Simulation summary

Q: What does DFT (PBE) give for MoPd2NiGe2 in P-4m2?
A: The electronic density of states near the Fermi level (within about 0.2 eV) is 1.026 states/eV per atom.

Task: estimate the r2SCAN meta-GGA result for WNiCuO4 in Cmcm, no. 63.
Answer: maximum local spin moment 1.630 Bohr magnetons

Q: What does rev-vdW-DF2 give for a 2D slab of MoTaSe4 (uniaxial ΔL/L_0 = +3% along the in-plane direction orthogonal to a shortest lattice vector)?
A: The electronic density of states near the Fermi level (within about 0.2 eV) is 0.559 states/eV per atom.

Q: What does rev-vdW-DF2 give for TiNiCl6 in R3, no. 146 (biaxial ε_∥ = -3%, (0001) plane)?
A: The strain perpendicular to the (0001) plane is 1.274 %.

Task: estimate the SevenNet-l3i5 (machine-learned potential) result for Ni3Pt3CoMn in P-4m2, no. 115 (remark: without LO-TO splitting).
Answer: highest Γ-point phonon frequency 254 cm^-1

Q: What does DFT (PBEsol) give for a 2D slab of CrOF?
A: The theoretical band-gap energy is 0.92 eV.

Task: estimate the MACE-MPA-0 (machine-learned potential) result for LuYLa2O6 in P3m1, no. 156 (under uniaxial strain of +1% in the [0001] direction, other dimensions fixed).
Answer: elastic strain energy 0.662 meV/atom and tension-positive uniaxial stress 1.409 GPa

When LiI (Fm-3m) is measured, the highest zone-centre phonon is 144 cm⁻¹ (film, far-infrared transmission).
Q: What does DFT (PBEsol) give for NaCl-type lithium iodide (under 3 GPa pressure) (remark: without LO-TO splitting)?
A: The highest Γ-point phonon frequency is 218 cm^-1.